Computed values

ZnCdNi4O8 in F-43m, no spin by PW91+U => volume 10 A^3/atom
trigonal Cd$_3$SeTe$_2$ in P3m1 by Stillinger-Weber (force field) => elastic stiffness c44 20.84 GPa, VRH Poisson's ratio 0.288, longitudinal wave speed c$_L$ in a polycrystal 3.613 km/s, polycrystalline shear wave velocity 1.972 km/s, θ$_D$ from the mean sound velocity 206.7 K
monoclinic ordered In$_{0.5}$Al$_{0.5}$N in Cm, -1.5% [010] uniaxial strain by PBE => calculated smallest direct gap 1.275 eV; vs lab value: In0.5Al0.5N (alloy, wurtzite, P63mc): optical gap 2.56 eV (film, sputtered on sapphire, degenerate n-type 10^20-10^21 cm-3, Burstein-Moss shifted)
orthorhombic Fe$_2$PdPtNi$_4$ in Pmm2 by PET-OMat-S (machine-learned potential) (remark: without LO-TO splitting) => maximum zone-center phonon frequency (no LO-TO splitting) 255 1/cm
tetragonal BiAlO$_3$ in I4/mcm by HSE06 => calculated smallest direct gap 2.715 eV
ZrNCl in R-3m, at 3 GPa by PBE+D3(BJ) => unit-cell edge length a 3.576 Å, c-axis length 26.49 Å, density ρ 4.776 g/cm^3, mean nearest-neighbour (NN) spacing 2.319 Å, minimum first-shell distance around N 2.114 Å, distance from N to its farthest first-shell neighbor 2.166 Å; vs lab value: ZrNCl (R-3m) at ambient pressure: a = 3.605, c = 27.672 Å (single crystal, single-crystal X-ray diffraction)
alpha-LiAlO$_2$, ε$_{biax}$ = +1.5% in the (0001) plane by PBEsol => relative change in the (0001) interplanar spacing -0.374 %
hexagonal ThCoPb in P$\bar{6}$2m by r²SCAN => calculated bandgap 0.0 eV